rhombohedral Al2O3 (space group R-3) by GGA-PBE -> volume per atom 9.3 Å³/atom; vs lab value: Al2O3 (R-3c): volume 8.53 Å³/atom (diffraction)